[r²SCAN+rVV10] Si3BP5 (space group #156): V/N = 17.2 Å³/atom
[r2SCAN meta-GGA] ZrTcO4 (space group P2/c): V/N = 11.8 Å³/atom
[r²SCAN+rVV10] BaSbAs2 (space group #12): V/N = 29.7 Å³/atom
[r²SCAN+U] Mn2O3 (space group C2/c): V/N = 10.4 Å³/atom; vs lab value: Mn2O3 (Ia-3): volume = 10.48 Å³/atom (diffraction)
[r2SCAN meta-GGA] BaAuInO4 (space group #81): V/N = 16.0 Å³/atom
[r²SCAN+rVV10] MoAu3P2 (space group #6): V/N = 16.1 Å³/atom
[r²SCAN+U] ordered Na0.5Li1.5MoTcO6 (space group #201): V/N = 10.3 Å³/atom
[r²SCAN+rVV10] AgNbSiS4 (space group #2): V/N = 20.9 Å³/atom
[r²SCAN+U+rVV10] BaFe2O3(OH)2·7H2O (space group #2): V/N = 9.3 Å³/atom
[r²SCAN+rVV10] LaNiSb2 (space group P4/nmm): V/N = 24.3 Å³/atom
[r2SCAN meta-GGA] AcCoO3 (space group #221): V/N = 11.8 Å³/atom
[r2SCAN meta-GGA] Co2Hf2NbN5 (space group #12): V/N = 10.9 Å³/atom